- HoKO2 (R-3m): r2SCANh volume 15.7 Å^3/atom
- Ac5GeTe4 (I4/m): r2SCAN+rVV10 volume 36.8 Å^3/atom
- zincospiroffite (O8Te3Zn2): r2SCAN+rVV10 volume 14.4 Å^3/atom [experimental value: volume = 14.82 Å³/atom (diffraction)]
- InNi6Ta (P63/mmc): r2SCAN+rVV10 volume 12.1 Å^3/atom
- CaO4Ru (Pbcn): r2SCAN volume 13.2 Å^3/atom
- Al2Ca5 (R-3m): r2SCAN volume 32.2 Å^3/atom
- Au3RbSe2 (P-3m1): rev-vdW-DF2 volume 28.4 Å^3/atom [experimental value: volume = 28.17 Å³/atom (diffraction)]
- As3In5S3 (Pmm2): r2SCAN volume 28.6 Å^3/atom
- Ca3CoN3 (P63/m): r2SCAN volume 15.8 Å^3/atom
- AsBrCdHg (Pmma): r2SCAN+rVV10 volume 30.4 Å^3/atom
- AlPd14Si (P4/mmm): r2SCAN volume 14.6 Å^3/atom
- Cu3TbTe3 (R-3): HSE06 volume 24.3 Å^3/atom
- monoclinic lanthanum oxyorthosilicate: r2SCAN0 volume 14.5 Å^3/atom
- NSr4Tl2 (I41/amd): r2SCAN volume 30.0 Å^3/atom
- GaS3Sc4 (P63/mmc): r2SCAN volume 18.6 Å^3/atom
- Sc4GeS2 (Cmcm): r2SCAN volume 19.4 Å^3/atom